DFT results

* lutetium(III) sulfide (Lu2S3) (space group Pnma, orthorhombic): r²SCAN calculated minimum direct energy gap 1.019 eV
* CsKLiSb (space group P21/m): r²SCAN calculated minimum direct energy gap 1.659 eV
* MgHg3S4 (space group R3m, rhombohedral), +1.6% (0001) biaxial strain: M06-SX calculated minimum direct energy gap 1.055 eV
* MgSe2 (space group R-3m, rhombohedral): HSE calculated minimum direct energy gap 0.885 eV
* Pb2HfTiO6 (space group P4/mmm, tetragonal): GW (G0W0@r²SCAN) calculated minimum direct energy gap 3.052 eV
* orthorhombic BeSiN2 (space group Pna21), +0.75% biaxial strain in the (001) plane: r²SCAN calculated minimum direct energy gap 5.989 eV
* BaBiBS4 (space group C2/m, monoclinic): HSE calculated minimum direct energy gap 3.014 eV [observed: band gap 2.34 eV (experimental value quoted from Geng et al.)]
* La4Ti3O12 (space group R-3, rhombohedral), +1.6% (0001) biaxial strain: HSE calculated minimum direct energy gap 4.384 eV [observed: unstrained La4Ti3O12 (R-3): band gap 3.95 eV (powder, diffuse reflectance onset)]